Simulation summary

Task: estimate the DFT (r2SCAN) result for 8H-ZnS.
Answer: formation enthalpy -0.98 eV atom⁻¹
Experiment gives ZnS (phase not stated) a formation enthalpy of -1.041 eV/atom (298 K).

Q: What does DFT (r2SCAN) give for CaVF5 in No. 15?
A: The magnetization M is 0.00 Bohr magnetons per atom.

Task: estimate the r2SCAN+rVV10 result for CaLa2Se4 in I-42d.
Answer: formation enthalpy -2.35 eV atom⁻¹

Q: What does DFT (r2SCAN) give for a (10-12) slab of Lu5Pb3 in No. 193?
A: The surface energy per unit area is 1.07 J m-2.

Q: What does a photodiode's simulation (drift-diffusion, with HSE06's gap and AMSET on r2SCAN's bands) give for Ba3SiO5 in No. 140?
A: The photodiode 3 dB bandwidth is 0.23 GHz, the bandwidth-efficiency product is 0.23 GHz, the saturation current density J_sat is 41.1 A/cm² and the QE at 193 nm is 100 %.

Task: estimate the hybrid DFT (HSE06) result for Tm2Te3 in No. 70 (remark: 4f levels left out).
Answer: calculated band gap 1.22 eV

Q: What does hybrid DFT (HSE06) give for Li2PbGeO4 in No. 121?
A: The calculated minimum vertical gap between the valence and conduction bands is 4.35 eV and the calculated energy gap including spin-orbit interaction is 3.33 eV.

Q: What does r2SCAN+rVV10 give for Ag2Ga2SeS3 in No. 5?
A: The formation enthalpy is -0.59 eV atom⁻¹.

Q: What does DFT (r2SCAN) give for LuNi2B2C in No. 139?
A: The bulk elastic modulus is 204 GPa.

Task: estimate the hybrid DFT (HSE06) result for Nd2S3 in Pnma (remark: 4f levels left out).
Answer: calculated minimum vertical gap between the valence and conduction bands 1.53 eV
Experimentally, Nd2S3 (γ, Th3P4-defect structure, I-43d) has a band gap of 2.5 eV.

Task: estimate the r2SCAN+rVV10 result for the (001) surface of InZr2S4 in P2/m.
Answer: surface energy per unit area 0.17 J m-2

Q: What does hybrid DFT (HSE06) give for Ba3Sc2Cr2As2O5 in No. 139?
A: The calculated band gap is 0.00 eV.

Task: estimate the DFT (r2SCAN) result for Ti3GeO8 in No. 10.
Answer: optical dielectric constant calculated with r2SCAN 6.14

Task: estimate the DFT (r2SCAN) result for Zr3AlC in No. 63.
Answer: theoretical density 5.70 g cm⁻³, energy relative to the most stable decomposition products 2 meV/atom, atomisation energy per atom 6.34 eV atom⁻¹ and total DOS at the Fermi energy 0.67 per eV per atom

Q: What does Boltzmann equation in r2SCAN, with Po's mass set to 127.6 give for zinc-blende BePo in F-43m (temperature: 300, mass of: Po, mass: 127.6)?
A: The κl,avg (300 K, BTE, r2SCAN, mass of one element modified) is 95.17 W/(m·K), the phonon thermal conductivity κph in the highest-κ direction at 300 K, from the Boltzmann equation with r2SCAN and a modified mass for one element is 95.17 W/(m·K), the lattice thermal conductivity along the least conductive direction at 300 K (BTE, r2SCAN, one element's atomic mass modified) is 95.17 W/(m·K), the κL,max/κL,min at 300 K (r²SCAN, BTE, mass of one element modified) is 1.00, the mean phonon thermal conductivity of the isotopically pure crystal at 300 K from the Boltzmann transport equation in r2SCAN, with the mass of one element altered is 95.17 W/(m·K) and the mean fractional linewidth ⟨Γ/ω⟩ at T = 300 K from the phonon BTE (r2SCAN, one element assigned a different mass) is 0.31 %.

Q: What does Boltzmann equation in the hybrid HSE06 give for MnFeGaO4 in No. 74 (temperature: 300) (remark: without scattering by spins)?
A: The HSE06 lattice thermal conductivity κ_lat at 300 K, averaged over x, y and z is 16.25 W/(m·K), the phonon thermal conductivity κph in the direction where it is lowest, from the Boltzmann equation with HSE06 at 300 K is 15.95 W/(m·K) and the ratio of maximum to minimum directional lattice thermal conductivity at 300 K from the Boltzmann transport equation with HSE06 is 1.04.

Q: What does DFT (r2SCAN) give for Cu5Si2 in Cmcm?
A: The photon-energy span of the hyperbolic band is 0.00 eV, the CIE 1976 a,b chroma is 21, the CIELAB L* is 85.9, the a* value is 9, the b* value is 19 and the lowest plasma energy ħω_p over all polarisations is 5.79 eV.

Q: What does r2SCAN+rVV10 give for Zn4TeS3 in No. 160?
A: The bulk elastic modulus is 71 GPa.

Q: What does hybrid DFT (HSE06) give for SiSe2 in No. 14?
A: The calculated band gap is 3.29 eV.
When SiSe2 (phase not stated) is measured, the band gap is 2.4 eV.

Q: What does Boltzmann equation in r2SCAN+U, with Sr's mass set to 24.3 give for SrV2O5 in No. 59 (temperature: 300, mass of: Sr, mass: 24.3) (remark: without scattering by spins)?
A: The r2SCAN+U phonon thermal conductivity in the b direction at 300 K from the Boltzmann transport equation with one element's atomic mass changed is 8.76 W/(m·K) and the phonon thermal conductivity in the c direction at 300 K from the BTE with r2SCAN+U force constants and an artificial mass for one element is 4.87 W/(m·K).

Task: estimate the DFT (r2SCAN) result for a (010) slab of Pd5B in No. 12.
Answer: E_vac − EF 4.52 eV

Task: estimate the DFT (r2SCAN) result for Ti3Mn2In in P4/mmm.
Answer: cell volume per atom 15.0 Å³ per atom

Task: estimate the DFT (r2SCAN) result for MnZrO3 in R3c.
Answer: magnetization M 0.00 Bohr magnetons per atom

Task: estimate the DFT (r2SCAN) result for ScZr3O in No. 221.
Answer: theoretical density 5.92 g cm⁻³, energy relative to the most stable decomposition products 141 meV/atom and total DOS at the Fermi energy 1.02 per eV per atom

Task: estimate the DFT (r2SCAN) result for SrInAlTe4 in No. 125.
Answer: κ_lat along the a axis at 300 K from the phonon Boltzmann equation in r2SCAN 1.15 W/(m·K), lattice thermal cond. κ_latt ∥ b (T = 300 K, r2SCAN, Boltzmann eq.) 1.15 W/(m·K), κph ∥ c (300 K, BTE, r2SCAN) 2.30 W/(m·K), Λ50 at 300 K (phonon BTE, r2SCAN) 25.6 nm, lattice contribution to the thermal conductivity at 300 K (directional average, single isotope per element, r2SCAN + BTE) 1.55 W/(m·K) and proportion of heat-carrying phonon scattering due to four-phonon interactions in an r2SCAN BTE calculation at 300 K 9.3 %

Q: What does r2SCAN, quasi-harmonic to first order give for MoCoSi in No. 62?
A: The αV/3 at 300 K (r2SCAN) is 5.86 ×10⁻⁶ K⁻¹, the r²SCAN mean coefficient of linear thermal expansion (CLTE) between 300 and 1000 K is 6.4 ×10⁻⁶ K⁻¹, the mode-averaged Grüneisen parameter at 300 K calculated with the r²SCAN functional is 1.44 and the r2SCAN thermal pressure coefficient at 300 K is 4.21 MPa/K.

Q: What does hybrid DFT (HSE06) give for cubic GeTe in Fm-3m?
A: The calculated band gap is 0.44 eV.
When GeTe (amorphous) is measured, the optical gap is 0.7 eV (amorphous).

Task: estimate the r2SCAN+rVV10 result for K3TiSe3 in No. 14.
Answer: shear modulus 11 GPa and modulus of elasticity 29 GPa

Task: estimate the DFT (r2SCAN) result for YHf3N4 in No. 65.
Answer: theoretical density 11.59 g cm⁻³, energy relative to the most stable decomposition products 41 meV/atom, atomisation energy per atom 7.25 eV atom⁻¹ and total DOS at the Fermi energy 0.25 per eV per atom

Task: estimate the r2SCAN+U result for BiMg2FeO6 in No. 146.
Answer: formation enthalpy -2.00 eV atom⁻¹

Task: estimate the r2SCAN+rVV10 result for K3V5O14 in No. 157.
Answer: cell volume per atom 14.3 Å³ per atom
Measurements on it find a volume of 14.72 Å³/atom (100 K, diffraction).

Q: What does r2SCAN+rVV10 give for rucklidgeite (PbBi2Te4)?
A: The calculated band gap is 0.78 eV.
As measured, it has a band gap of 0.23 eV (an indirect gap, at 17 K, by angle-resolved photoemission, on a single crystal).